First-principles data

Within LAK, Ag7PbP3S12 in P21/c (remark: it relaxed far from the starting structure) is found to have a lattice constant a of 11.141 Å, a lattice constant b of 10.249 Å, a lattice constant c of 21.851 Å and a cell angle β of 119.20 degrees. C15 ScAl₂ was studied in PBE+D3, where its lattice constant a equals 7.488 Å. As measured, ScAl2 (Fd-3m) has a = 7.58 Å (Cu2Mg type). NaBrO₃ in No. 198 was studied in HSEsol, where its lattice constant a equals 6.631 Å. When it is measured, a = 6.707 Å (gamma-irradiated to 5.11 Mrad, X-ray symmetric focusing camera). Within revPBE, MAX-phase V₂GeC is found to have a lattice constant a of 3.017 Å and a lattice constant c of 12.282 Å. When it is measured, a = 3, c = 12.25 Å (MAX phase). Within HSE06+D3, AuGa2 in Fm-3m is found to have a lattice constant a of 5.999 Å. As measured, AuGa2 (Fm-3m) has a = 6.075 Å (fluorite type). Within vdW-DF-cx, LaNiC₂ in No. 38 is found to have a lattice constant a of 3.943 Å, a lattice constant b of 4.538 Å and a lattice constant c of 6.079 Å. Experimentally, it has a = 3.956, b = 4.563, c = 6.204 Å (on the paper's own axes). LuSi in No. 63 was studied in HSEsol, where its lattice constant a equals 4.120 Å, its lattice constant b equals 10.201 Å and its lattice constant c equals 3.735 Å. As measured, it has a = 4.15, c = 3.75 Å (on the paper's own axes). NbIr in No. 123 was studied in SCAN, where its lattice constant a equals 2.848 Å and its lattice constant c equals 3.847 Å. When it is measured, a = 2.848, c = 3.863 Å (diffraction). Within B3LYP, B2 YMg in No. 221 is found to have a lattice constant a of 3.825 Å. In experiments on YMg (Pm-3m), a = 3.79 Å (CsCl type, 298 K). Within r2SCAN+D3, chalcopyrite CuInSe₂ is found to have a lattice constant a of 5.771 Å and a lattice constant c of 11.609 Å. Experiment gives it a = 5.785, c = 11.57 Å (chalcopyrite, 298 K). Within rev-vdW-DF2, rock-salt CaSe in No. 225 is found to have a lattice constant a of 5.903 Å. In experiments on CaSe (Fm-3m), a = 5.91 Å (host lattice for dilute Eu2+ doping). Within DFT (PBE), CoP₂ in No. 14 is found to have a lattice constant a of 5.540 Å, a lattice constant b of 5.546 Å, a lattice constant c of 5.614 Å and a cell angle β of 114.33 degrees. Experimentally, it has a = 5.55, b = 5.54, c = 5.61 Å (powder, on the paper's own axes). A15 Nb₃Ge was studied in DFT (r2SCAN), where its lattice constant a equals 5.144 Å. As measured, it has a = 5.174 Å (A15, neutron irradiated to 3.4e19 n/cm2, disordered, X-ray diffraction). NaYbS2 in R-3m was studied in r2SCANh, where its lattice constant a equals 3.925 Å and its lattice constant c equals 19.641 Å. As measured, it has a = 3.902, c = 19.91 Å (α-NaFeO2 type, X-ray diffraction). Within DFT (r2SCAN), SrB₆ in No. 221 is found to have a lattice constant a of 4.187 Å. Measurements on it find a = 4.198 Å. Within rVV10, CsB3O5 in P212121 is found to have a lattice constant a of 6.141 Å, a lattice constant b of 8.524 Å and a lattice constant c of 9.309 Å. When it is measured, a = 6.213, b = 8.521, c = 9.17 Å (diffraction, on the paper's own axes). Within BLYP, NaI in Fm-3m is found to have a lattice constant a of 6.663 Å. In experiments on it, a = 6.473 Å (rocksalt, 298 K). hexagonal LiIO₃ was studied in RPBE, where its lattice constant a equals 5.723 Å and its lattice constant c equals 5.656 Å. Experimentally, it has a = 5.48, c = 5.17 Å (E2_3). VMoO₅ in No. 85 was studied in r2SCAN+U+rVV10, where its lattice constant a equals 6.552 Å and its lattice constant c equals 4.127 Å. As measured, it has a = 6.608 Å. FeB-type YPt was studied in r2SCANh, where its lattice constant a equals 7.044 Å, its lattice constant b equals 4.494 Å and its lattice constant c equals 5.560 Å. Within DFT (PBE), orthorhombic PdSe₂ is found to have a lattice constant a of 5.778 Å, a lattice constant b of 5.933 Å and a lattice constant c of 8.716 Å. Experimentally, it has a = 5.77, b = 5.91, c = 7.73 Å (orthorhombic puckered pentagonal layered, single crystal, 300 K, Pbca setting, single-crystal X-ray diffraction, on the paper's own axes). Within PBE0, MgTe₂O₅ in No. 60 is found to have a lattice constant a of 7.304 Å, a lattice constant b of 10.729 Å and a lattice constant c of 5.973 Å. Experiment gives it a = 7.239, b = 10.658, c = 5.988 Å (295 K, diffraction, on the paper's own axes). BeI₂ in No. 142 was studied in HSEsol, where its lattice constant a equals 12.536 Å and its lattice constant c equals 20.946 Å. In the lab, it shows a = 12.19, c = 21.325 Å (diffraction). Ba₂YInTe₅ in No. 36 was studied in revTPSS, where its lattice constant a equals 4.558 Å, its lattice constant b equals 20.280 Å and its lattice constant c equals 14.113 Å. Experimentally, Ba2YInTe5 (Cmc21) has a = 4.514, b = 20.087, c = 14.093 Å (153 K, diffraction, on the paper's own axes).